At the r2SCAN+D3(BJ)-ATM level, a neutral native Si interstitial (Siᵢ) in FeB-type hafnium monosilicide (space group Pnma, No. 62) (supercell size: 32 atoms) shows a density of states within about 0.4 eV of the Fermi energy of 0.307 states/eV per atom.

According to RPBE, a (110) film of HfNiSi (about 10 Å thick (on the ordered crystal's own axes), with V for the outermost Hf) has an ionization energy of 4.47 eV.

At the AM05 level, a P dopant on a N site (P_N) (site 4 of 4) in W₃Mo₅N₈ (space group P-6m2, No. 187) (dopant: P, 12.5%) shows a density of states within about 0.4 eV of the Fermi energy of 0.431 states/eV per atom.

According to SevenNet-0 (machine-learned potential), LN (LiNbO₃) (space group C2/c, No. 15) has a formation energy of -2.46 eV per atom. Experiment gives LiNbO3 (rhombohedral, R3c) a formation enthalpy of -1342 kJ/mol (powder, 298 K, oxide melt solution calorimetry with thermochemical cycle).

At the PBEsol level, a neutral Ga vacancy (next to 1 Ga and 3 Se) in a sheet of Ga2SeS (36-atom cell) (remark: doubtful) shows an ionization energy of 5.78 eV.

At the LDA level, the neutral Cl vacancy (V_Cl) in Ca₃AsCl₃ (space group Pm-3m, No. 221) (28-atom cell, chemical potentials of the pure elements) (remark: doubtful: the run may have ended in a false, metastable or unconverged electronic or spin state) shows an E_f of 5.08 eV.

At the PBE+D3(BJ) level, a sheet of 3R-WS2 (space group R3m) (4 layers) (remark: doubtful) shows an electron affinity of 3.86 eV.

At the PBE level, Sc8Al7Au (space group Cmmm) (middle pair) shows a density of states within about 0.4 eV of the Fermi energy of 0.646 states/eV per atom and a defect–defect interaction energy (negative if attractive) of 0.012 eV.